Simulation summary

When a sheet of In3GaSe4 (Cm) (1 layer) is calculated with PBE+D3(BJ) (remark: doubtful), the electron affinity is 4.29 eV. We ran DFT (PBEsol) on Mg3STe2 (P-3m1) and found that its volume is 22.8 A^3/atom. We ran HSE06@PBE on the (11-20) face of trigonal ZnHgS2 (P3m1) (film thickness 3.9 Å) and found that its VBM depth below vacuum is 6.80 eV. We ran DFT-LDA on the (11-20) face of rhombohedral MgGaInO4 (R3m) (film thickness 6.6 Å) and found that its calculated direct band gap is 1.966 eV. When the (001) face of monoclinic PdSeS (P21/c) (film thickness 5.7 Å) is calculated with DFT (PBE) (remark: doubtful: it includes the strain energy of another functional's geometry), the γ_surf is 0.55 J m-2. When the (100) face of orthorhombic TiCuGe (Cmcm) (film thickness 3.8 Å) is calculated with DFT (PBE), the electron work function is 4.18 eV. When the (10-10) surface of Ge3C (P63mc) (12.5 Å film) is calculated with DFT-LDA (remark: doubtful: it includes the strain energy of another functional's geometry), the γ_surf is 0.54 J m-2. We ran HSE06 hybrid DFT on a 2D slab of PbIBr and found that its electron affinity is 3.66 eV. When Ga substituting for Sn in SnPtSe4 (P-3m1) (1 in 4) is calculated with r2SCAN meta-GGA (remark: doubtful: it includes the strain energy of another functional's geometry), the ΔE_sub is 0.03 eV. We ran MACE-MPA-0 (machine-learned potential) on the (110) face of body-centered cubic Mo (film thickness 19.9 Å) and found that its γ_surf is 2.76 J m-2. Experiment gives Mo (Im-3m) a mean surface energy of 1.96 J/m² (at melting point). We ran r2SCAN meta-GGA on a zinc-for-manganese substitution in cubic MnMg (Pm-3m) (on 1 of 16 sublattice sites) and found that its DOS within ~0.4 eV of EF is 0.395 states/eV per atom, its degree of spin polarisation around EF is 1.44 %, its net spin magnetization integrated over the cell is 4.905 μB and its largest local magnetic moment (spin contribution) is 4.119 μB. We ran rev-vdW-DF2 on a 2D slab of rhombohedral CdPTe3 (R-3) (1-layer-thick film) and found that its electron effective mass m* is 0.12 m_e. We ran DFT (PBE) on the (110) surface of W6C5 (C2/m) (4.4 Å film) and found that its DOS within ~0.2 eV of EF is 0.531 states/eV per atom. We ran DFT (PBE) on TaNb3Ge2Se2 (C2) and found that its alloy formation enthalpy from the Imm2 parent compounds Nb2GeSe and Ta2GeSe is 1.571 meV per atom. We ran revTPSS on tetragonal Si2GeSn (P-4m2) (+2% biaxial strain in the (001) plane) and found that its calculated energy gap between occupied and unoccupied states is 0.070 eV. When an arsenic-for-selenium substitution (site 3 of 7) in trigonal Mo4SSe7 (P3m1) (on 1 of 21 sublattice sites) is calculated with r2SCAN+rVV10, the calculated max. energy gap near EF is 0.425 eV and the calculated energy gap between occupied and unoccupied states is 0.000 eV. We ran r2SCAN meta-GGA on MoSiC2 (P3m1) and found that its E_f is 0.21 eV per atom. We ran r2SCAN meta-GGA on a neutral Ge-on-Sn antisite in Sn2GeSiO8 (C2/m) (36-atom cell, from the pure elements) (remark: doubtful: it includes the strain energy of another functional's geometry) and found that its E_f is -0.17 eV. We ran DFT (PBE) on the (110) face of zinc blende InP (film thickness 8.3 Å) and found that its VBM depth below vacuum is 5.25 eV. When it is measured, the ionisation energy is 5.85 eV ((110) face, photoemission). When tetragonal Ni2MgO4 (I41/a) is calculated with r2SCAN0, the net magnetic moment μ is 0.29 μB per atom. When the (11-20) surface of CdGa4As4S (R3m) (4.0 Å film) is calculated with DFT (PBEsol), the VBM depth below vacuum is 5.34 eV. When 1T-TaS2 (P-3m1) is calculated with revPBE, the calculated E_gap is 0.00 eV. When a neutral Ti vacancy in Hf2ZrTiO8 (I-4) (48-atom cell, from the pure elements) is calculated with DFT (PBEsol), the E_f is 15.41 eV. When a slab model of the (100) surface of CoRuSi2 (ca. 9 Å thick, outermost ruthenium exchanged for platinum) is calculated with DFT (PBE), the DOS within ~0.2 eV of EF is 0.622 states/eV per atom, the degree of spin polarisation around EF is 13.05 % and the largest local magnetic moment (spin contribution) is 0.533 μB.